First-principles data

Within DFT-r2SCAN, IrPt3Zn4 [P4/mmm] is found to have a volume of 14.0 Å³/atom.
Within DFT-r2SCAN, RuBiSb [P21/c] is found to have a volume of 22.8 Å³/atom.
GaMgRh [P$\bar{6}$m2] was studied in DFT-r2SCAN, where its volume equals 15.8 Å³/atom.
Within DFT-r2SCAN, AuLa$_{2}$Y [P4mm] is found to have a volume of 30.8 Å³/atom.
Al$_{4}$Ga$_{3}$Sr [P4/mmm] was studied in DFT-r2SCAN, where its volume equals 20.1 Å³/atom.
rock-salt ILi was studied in r2SCAN+rVV10, where its volume equals 26.5 Å³/atom. In experiments on ILi (Fm-3m), the volume is 27.00 Å³/atom (diffraction).
Within DFT-r2SCAN, Au$_{5}$MnZn [P4/mmm] is found to have a volume of 17.6 Å³/atom.
CdF$_{8}$Hg$_{2}$Li [P$\bar{1}$] was studied in DFT-r2SCAN, where its volume equals 13.2 Å³/atom.